Computed values

1. Cd2SeTe (space group P2), neutral Se vacancy (site 2 of 2), 24-atom cell, from the pure elements: r²SCAN+D3(BJ) (remark: doubtful: it includes the strain energy of another functional's geometry) formation energy 3.25 eV
2. (11-20) ordered InP0.5As0.5 surface (space group R3m, No. 160), film thickness 4.3 Å: PW91 theoretical smallest direct gap 1.663 eV
3. (0001) C40 NbSi2 surface (space group P6422, No. 181), film thickness 4.4 Å: r2SCAN density of states within about 0.2 eV of the Fermi level 0.503 states/eV per atom
4. ordered MgAl0.5In0.5 (space group P2/m, No. 10): rev-vdW-DF2 density of states within about 0.4 eV of the Fermi level 0.387 states/eV per atom, shear modulus (Hill average) 18.66 GPa, Young's modulus (Hill average) 48.71 GPa, Poisson's ratio (Hill average) 0.305, longitudinal speed of sound in a polycrystal 4.335 km/s, transverse speed of sound in a polycrystal 2.297 km/s
5. (100) In2Ga3PAs4 surface (space group I-4m2, No. 119), film thickness 8.2 Å: PBE+D3(BJ) electron affinity 3.91 eV
6. (110) L10 NiFe surface (space group P4/mmm, No. 123), film thickness 7.0 Å: PBEsol work function 4.71 eV
7. hexagonal Na3P (space group P63/mmc), (0001) surface, 13.2 Å film: LDA electron affinity 1.80 eV
8. MoSiC2 (space group P63mc, No. 186), As on the C site (next to 3 Mo and 1 Si), site fraction 1/16: PBE substitution energy -0.32 eV
9. In2AlAs2Sb (space group P3m1, No. 156): PBE+D3(BJ) bulk modulus 53 GPa
10. Al3B5N8 (space group Cm), C substituting for N (site 4 of 6), 1 in 16: PBEsol lattice constant a 9.758 Å, lattice constant b 5.470 Å, lattice constant c 4.869 Å, mean distance from the doped site to its 2 nearest neighbours 1.585 Å, change in volume per atom 0.887 %
11. ZnH2SeO5 (space group C2/c): PBE (remark: doubtful) hole mass (harmonic mean over directions) 2.783 m_e
12. Hf4C3N (space group R-3m), B substituting for C (site 2 of 2), 1 in 12: PBE (remark: doubtful) substitution energy 1.15 eV
13. MnFeCoNi (space group Pmm2, No. 25): PBEsol density of states within about 0.2 eV of the Fermi level 1.214 states/eV per atom, mean Fermi velocity 2.255 10⁵ m/s, spin polarisation near the Fermi level 31.00 %, largest spin moment on one atom 2.126 μB
14. breithauptite (NiSb) (space group P63/mmc, No. 194), (11-20) surface plane, film thickness 3.9 Å: LDA density of states within about 0.4 eV of the Fermi level 0.539 states/eV per atom
15. ordered GaSe0.5S0.5 (space group P-3m1, No. 164), isolated sheet, 1L nanosheet: PBEsol+D3(BJ) cleavage energy 0.45 J/m2
16. ZrSnSe4 (space group P2/m, No. 10): PBE+D3(BJ) volume 25.0 Å³/atom
17. diamond-cubic Ge: LDA bulk modulus 74 GPa; vs observed: bulk modulus 74 GPa (ultrasonic transit times to 6 GPa)
18. HfSeS (space group P-3m1, No. 164), I on the Se site (site 1 of 2), site fraction 1/16: vdW-DF-cx (remark: doubtful) net spin moment of the cell 0.272 μB, largest spin moment on one atom 0.047 μB
19. SnCSi4 (space group P2/c, No. 13): PBEsol volume 17.8 Å³/atom
20. (110) CuPt surface (space group P4/mmm, No. 123), film thickness 7.8 Å: PBE (remark: doubtful) density of states within about 0.2 eV of the Fermi level 0.829 states/eV per atom
21. ordered Zr0.5Ti0.5Si (space group Pmn21, No. 31): PBE density of states within about 0.2 eV of the Fermi level 0.305 states/eV per atom
22. WAu (space group Pm-3m): PBEsol (remark: doubtful) density 19.27 g/cm³
23. PbSe (space group Cmcm, No. 63), isolated sheet, 3-layer stack: r²SCAN+rVV10 cleavage energy 0.50 J/m2
24. In5GaP6 (space group P3m1, No. 156), neutral native In interstitial, periodic cell with 36 atoms: PBEsol theoretical widest gap near the Fermi level 0.216 eV, theoretical gap between filled and empty levels 0.000 eV
25. Cr2SbBr2I (space group Pmm2, No. 25): r2SCAN net magnetic moment 1.10 μB/atom
26. HfSn2Se6 (space group C2/m, No. 12), neutral Hf antisite on the Sn site, 27-atom supercell, referenced to the pure elements: MACE-MPA-0+D3(BJ) (machine-learned potential) formation energy -2.75 eV
27. InGaZnO4 (space group Imma, No. 74), neutral In antisite on the Ga site, periodic cell with 28 atoms: HSE06 theoretical widest gap near the Fermi level 3.409 eV, theoretical gap between filled and empty levels 3.409 eV; vs observed: undoped InGaZnO4 (R-3m): band gap 3.5 eV (single crystal)
28. HfTeS2 (space group P21/m, No. 11): PBE+D3(BJ) mean spacing of the layers 9.375 Å
29. NiAl, (110) surface slab, thickness t ≈ 12 Å: vdW-DF density of states within about 0.2 eV of the Fermi level 0.468 states/eV per atom
30. Si2GeSn (space group R3m), (11-20) surface, 4.1 Å film, hydrogen-capped: LDA (remark: doubtful: it includes the strain energy of another functional's geometry) surface energy relative to the bulk and H2 molecules 0.089 J/m²
31. In6PNAs2Sb2 (space group Cm, No. 8): r2SCAN volume 27.4 Å³/atom
32. Ni3Ga2Sb2 (space group C2/m, No. 12): MACE-MPA-0 (machine-learned potential) lowest optical phonon at the zone centre (negative if imaginary) 71.43 cm⁻¹